Simulation summary

CrNbS4 (chromium niobium sulfide) (space group P-6m2), ε_biax = -1% in the (0001) plane by rVV10 (remark: doubtful) -> lattice parameter a 3.205 Å, lattice parameter c 12.17 Å, ρ 4.190 g cm⁻³, nearest-neighbor distance averaged over all atoms 2.407 Å, minimum distance from Nb to its nearest neighbors 2.468 Å, maximum distance from Nb to its first-shell neighbors 2.468 Å
cubic perovskite cesium cadmium fluoride (space group Pm-3m) by PBE+D4 -> mean atomic volume 18.6 Å³/atom
Fe2RuPb (space group Fm-3m) by PBEsol -> density of electronic states g(E) within roughly 0.2 eV on either side of the Fermi level 1.173 states/eV per atom, mean Fermi speed 2.865 10⁵ m/s, near-EF spin polarization -49.38 %, largest atomic spin magnetic moment 2.274 μB
Mn2AlC2 (space group Cmmm) by MACE-MPA-0 (machine-learned potential) (remark: doubtful: it relaxed to a cell whose proportions differ from the given one's by over 8%) -> heat of formation 0.24 eV/atom
GeSi13 (space group R3m), -2% [1-100] uniaxial strain by PBE -> mean atomic volume 20.4 Å³/atom
reidite (zirconium silicate) (space group I4_1/a), ε_biax = -2% in the (100) plane by PBE0@PBE -> calculated Eg 7.15 eV; vs lab value: unstrained ZrSiO4 (I41/amd): band gap 7.1 eV (estimate from synchrotron-excited luminescence spectra)
MgHgS2 (magnesium mercury sulfide) (space group P-4m2), cell parameters taken from CdHgS2 by PBEsol -> calculated Eg 0.95 eV
intermetallic LiCa2Ga (space group Fm-3m) by PBE+D3(BJ) -> density of electronic states g(E) within roughly 0.2 eV on either side of the Fermi level 0.564 states/eV per atom, mean Fermi speed 3.513 10⁵ m/s, GH 24.04 GPa, isotropic Young's modulus in the Voigt–Reuss–Hill (VRH) scheme 57.33 GPa, elastic constant C11 51.62 GPa, elastic constant C12 20.80 GPa
MoReS4 (molybdenum rhenium sulfide), ultrathin sheet by rSCAN -> E_vac − EF 4.62 eV
Cd5ZnS5Se (space group P3m1), P = 1.5 GPa by PW91 -> calculated Eg 0.69 eV
bronze-phase titanium dioxide by B3LYP -> calculated minimum direct energy gap 4.710 eV; vs lab value: TiO2 (anatase, I41/amd): smallest direct gap 3.5 eV
TiNb2MoN4 (titanium niobium molybdenum nitride) (space group P3m1), +1% equibiaxial strain in (11-20), other strain components zero by optB88-vdW -> density of electronic states g(E) within roughly 0.2 eV on either side of the Fermi level 0.405 states/eV per atom